Simulation summary

| Crystal | Symmetry | System | Functional | Remark | Result | measured |
|---|---|---|---|---|---|---|
| orthorhombic fluorotribromomethane (CBr3F) | Pnma | pressure: 4.5 GPa | r²SCAN+D3(BJ) | - | longest distance from F to its first shell of neighbours 1.340 Å; change in volume -20.23 % | - |
| rhombohedral Mg4STe3 | R3m | - | B3LYP | - | calculated band gap 3.1 eV | - |
| rhombohedral cadmium carbodiimide (CdCN2) | R-3m | - | HSE06 | - | volume 13 Å³/atom | volume 13.10 Å³/atom (diffraction) |
| orthorhombic Ga5In3N5As3 | Pmm2 | - | PBEsol | doubtful | refractive index at 193 nm 1.845 | - |
| monoclinic KCsI2O6 | Pm | biaxially strained by +1.5% in the (001) plane | r²SCAN | - | calculated smallest direct gap 3.318 eV | - |
| cubic PSN | Fm-3m | - | LDA | - | formation energy -2.6 eV/atom | - |
| Tl6Fe2O5 | Cm | on the lattice of K6Fe2O5 | HSE06 | - | calculated smallest direct gap 1.017 eV; largest spin moment on one atom 3.551 μB | - |
| monoclinic CdAg2SiS3Te | Cm | biaxially strained by +2.4% in the (001) plane | HSE06 | - | electron effective mass 0.19 m_e | - |
| tetragonal Zr2Ca2N5 | P4/mmm | - | PBEsol | - | volume 15 Å³/atom | - |
| tetragonal CaTiO3 | I4/mcm | +1.5% uniaxial strain along [110], other dimensions held | PBEsol | without LO-TO splitting | highest zone-center phonon 817 cm-1 | - |
| rhombohedral Ni4Ti | R-3m | - | LDA | - | density of states within about 0.2 eV of the Fermi level 1.544 states/eV per atom; spin polarisation near the Fermi level -49.72 %; largest spin moment on one atom 0.535 μB | - |
| cubic InCuPd4 | F-43m | - | MACE-MPA-0 (machine-learned potential) | - | lowest optical phonon at the zone centre (negative if imaginary) -84.02 cm⁻¹ | - |